DFT-PBE predicts that monoclinic palladium nickel germanide PdNiGe2 (010) (P21/m) (d_slab = 3.5 Å) has a near-Fermi-level density of states (DOS, window half-width ≈ 0.2 eV) of 0.623 states/eV per atom. DFT (LDA) gives Al6In2Te2Se3S3 (P3m1) a volume per atom of 25.2 Å3/atom. vdW-DF2 gives the (11-20) surface of Ti2CN (R-3m) (4.5 Å film) a near-Fermi-level density of states (DOS, window half-width ≈ 0.2 eV) of 0.448 states/eV per atom. DFT-PBEsol gives orthorhombic molybdenum germanide MoGe2 (Pnma) a unit-cell edge length a of 6.324 angstrom, a unit-cell parameter b of 3.436 angstrom, a unit cell dimension c of 8.553 angstrom, a density ρ of 8.621 g/cm3, an average nearest-neighbour interatomic distance of 2.578 angstrom and a minimum distance between any two atoms of 2.529 angstrom. Measurements on MoGe2 (Pnma) find a = 6.343, b = 3.451, c = 8.582 Å (diffraction, on the paper's own axes). Measurements on MoGe2 (β, MoSi2 type, I4/mmm) find a density of 8.91 g/cm³ (X-ray).